Calculated properties

Task: estimate the r²SCAN result for LuInCr2O8 (#164).
Answer: computed smallest direct gap 1.471 eV

Task: estimate the r²SCAN result for LaScAl2O6 (#44) ((001) plane strained biaxially by +1.6%, remaining dimensions unchanged).
Answer: computed smallest direct gap 4.188 eV

Task: estimate the HSE result for cubic Ba2BiTaO6 (under an applied pressure of 2.5 GPa).
Answer: computed smallest direct gap 3.651 eV and direction-averaged hole mass mh (harmonic mean) 0.345 m_e
Measurements on Ba2BiTaO6 (R-3) find a band gap of 3.2 eV (film, 40 nm, optical absorption).

Task: estimate the HSE result for BeZnSn2As4 (I-42m).
Answer: computed smallest direct gap 0.943 eV and median optical transition energy E_med 4.217 eV

Q: What does HSE06+D3(BJ) give for SbAs5S3Se6 (#8) (-1.5% axial strain in the [100] direction)?
A: The computed smallest direct gap is 0.858 eV.

Q: What does r2SCAN+D3(BJ) give for C14H10 (P21) (at 6 GPa)?
A: The computed smallest direct gap is 2.539 eV.

Q: What does B3PW91 give for C8H6F3NO (#2) (under an applied pressure of 4.5 GPa)?
A: The computed smallest direct gap is 4.467 eV.

Task: estimate the DFT-LDA result for YAlCl6 (#5).
Answer: computed smallest direct gap 4.354 eV

Q: What does HSE give for Cs2GeCl5Br (I4mm) (+3% uniaxial strain along [001], other dimensions held)?
A: The computed smallest direct gap is 3.355 eV, the strain-induced change in total energy is 0.875 meV per atom and the uniaxial stress (tension positive) is 0.369 GPa.

Q: What does r²SCAN give for Ga3Al2P4Sb (#160) (-1.5% (11-20) biaxial strain) (remark: doubtful: the gap is so narrow that the bands may be crossed or inverted)?
A: The computed smallest direct gap is 0.234 eV.

Task: estimate the PBEsol+D3(BJ) result for Ag3SO4F (#215) (-2.4% (001) biaxial strain).
Answer: computed smallest direct gap 1.627 eV

Q: What does HSE06+D3(BJ) give for CSe2 (Pnma)?
A: The computed smallest direct gap is 3.011 eV and the direction-averaged hole mass mh (harmonic mean) is 1.073 m_e.

Task: estimate the r²SCAN result for InGa4Al2N7 (#160).
Answer: computed smallest direct gap 1.360 eV

Q: What does evGW0@r2SCAN give for SnZnTe2 (#186)?
A: The computed smallest direct gap is 0.978 eV.

Q: What does HSE give for InGa3Al4N8 (R3m)?
A: The computed smallest direct gap is 2.425 eV.

Q: What does optB88-vdW give for Sn3S2Te (P-3m1) (on the lattice of Pb3S2Te) (remark: doubtful: the gap is so narrow that the bands may be crossed or inverted)?
A: The computed smallest direct gap is 0.153 eV.

Q: What does DFT-LDA give for C8H26Al2N4 (#2) (+2% (001) biaxial strain)?
A: The computed smallest direct gap is 3.526 eV.

Task: estimate the r2SCAN+SOC result for CdZn2STe2 (#21) (+1% (001) biaxial strain).
Answer: computed smallest direct gap 0.420 eV

Task: estimate the HSE result for GaAl5SbAs5 (#25).
Answer: computed smallest direct gap 1.667 eV

Q: What does QSGW give for hexagonal LiO (#194) (-4.5% (10-10) biaxial strain)?
A: The computed smallest direct gap is 7.786 eV.
In the lab, unstrained LiO (P63/mmc) shows an optical gap of 3.0 eV (powder, 295 K, UV/Vis diffuse reflectance).

Q: What does HSE06+D3 give for Ta2Se5 (#59) (-1% (001) biaxial strain)?
A: The computed smallest direct gap is 1.408 eV, the strain-induced change in total energy is 1.881 meV per atom and the average in-plane stress (σxx + σyy)/2 (tensile > 0) is -0.752 GPa.

Q: What does DD-r2SCANH give for 2H delafossite CuAlO2 (+2.4% axial strain in the [11-20] direction)?
A: The computed smallest direct gap is 4.307 eV.

Task: estimate the HSE06+D3 result for CH4N2Te (#62).
Answer: computed smallest direct gap 3.735 eV

Q: What does LC-ωPBE give for Pd3V2S8 (#164)?
A: The computed smallest direct gap is 6.980 eV.

Task: estimate the HSE12s result for Cs2ScI5 (P4/mmm).
Answer: computed smallest direct gap 3.229 eV

Task: estimate the r2SCANh result for MgPbP2 (#122) (+0.8% axial strain in the [001] direction).
Answer: computed smallest direct gap 1.236 eV and median optical transition energy E_med 3.821 eV

Q: What does mTASK give for ordered MgTe0.2Se0.8 (#71)?
A: The computed smallest direct gap is 3.197 eV.

Q: What does evGW@r2SCAN give for BaCaTi2O6 (#25) (+2.4% (100) biaxial strain)?
A: The computed smallest direct gap is 5.830 eV.

Task: estimate the r2SCAN+D4 result for C8O4S2 (Pnnm).
Answer: computed smallest direct gap 1.544 eV

Q: What does HSE give for Na2ZnBr4 (#65) ((001) plane strained biaxially by +2%, remaining dimensions unchanged)?
A: The computed smallest direct gap is 4.457 eV, the strain-induced change in total energy is 1.881 meV per atom and the average in-plane stress (σxx + σyy)/2 (tensile > 0) is 0.651 GPa.

Task: estimate the HSE result for Cu2GeSe3 (Cc) (-1% uniaxial strain along [100]).
Answer: computed smallest direct gap 0.460 eV
Measurements on unstrained Cu2GeSe3 (Cc) find a band gap of 0.81 eV (300 K, optical absorption edge).

Q: What does DSH give for BeP2 (#14) ((010) plane strained biaxially by +1%, remaining dimensions unchanged)?
A: The computed smallest direct gap is 1.919 eV.